Computed values

crystal  symmetry  method  remark  highest phonon wavenumber at q = 0 (without LO–TO splitting) [1/cm]  experiment
rhombohedral RbLuO$_{2}$  No. 166  r2SCAN  without LO-TO splitting  498  -
CsIn(CO3)2  R-3  HSE06  without LO-TO splitting  1452  -
orthorhombic NaAuTe  No. 62  r²SCAN+rVV10  without LO-TO splitting  193  -
tetragonal ordered AgIn$_{0.5}$Al$_{0.5}$Te$_{2}$  No. 82  r²SCAN+rVV10  without LO-TO splitting  304  -
matlockite (PbClF)  P4/nmm  r²SCAN+rVV10  without LO-TO splitting  299  -
orthorhombic ThSe$_{2}$ (thorium(IV) selenide)  No. 62  r2SCAN  without LO-TO splitting  201  -
monoclinic La$_{2}$SnS$_{4}$  No. 9  r²SCAN+rVV10  without LO-TO splitting  284  -
K2C2O4  Cmmm  r2SCAN  without LO-TO splitting  1643  -
hexagonal Cs$_{3}$AgO  No. 194  r2SCAN  without LO-TO splitting  312  -
BaAu2P4  Fddd  r²SCAN+rVV10  without LO-TO splitting  456  -
trigonal TlSbO$_{3}$  No. 163  r²SCAN+rVV10  without LO-TO splitting  663  -
hexagonal NaBeBO$_{3}$  No. 176  r2SCAN  without LO-TO splitting  1269  -
K3NaCl4  Pm-3m  r2SCAN  without LO-TO splitting  179  -
rhombohedral AgScSe$_{2}$  No. 166  r²SCAN+rVV10  without LO-TO splitting  255  -
monoclinic NaAsS$_{2}$  No. 15  r²SCAN+rVV10  without LO-TO splitting  368  -
wurtzite CdTe  P63mc  r2SCAN  without LO-TO splitting  142  CdTe (F-43m): highest zone-centre phonon 141 cm⁻¹ (Raman scattering)
monoclinic bismuth scandium oxide  -  HSE06  without LO-TO splitting  668  -
rhombohedral K$_{2}$SrBe$_{2}$F$_{8}$  No. 166  r²SCAN+rVV10  without LO-TO splitting  857  -
monoclinic SiO$_{2}$ (silicon(IV) oxide)  No. 4  r²SCAN+rVV10  without LO-TO splitting  1203  SiO2 (P42/mnm): highest zone-centre phonon 966.2 cm⁻¹ (Raman)
orthorhombic BaPdS$_{2}$  No. 63  r2SCAN  without LO-TO splitting  337  -
orthorhombic KCuS  No. 62  r2SCAN  without LO-TO splitting  421  -
cubic BaI$_{2}$ (barium diiodide)  No. 225  r²SCAN+rVV10  without LO-TO splitting  82  -
ZnGeP2S6  R3  r²SCAN+D4  without LO-TO splitting  573  -
trigonal CaZn$_{2}$P$_{2}$  No. 164  r²SCAN+rVV10  without LO-TO splitting  307  -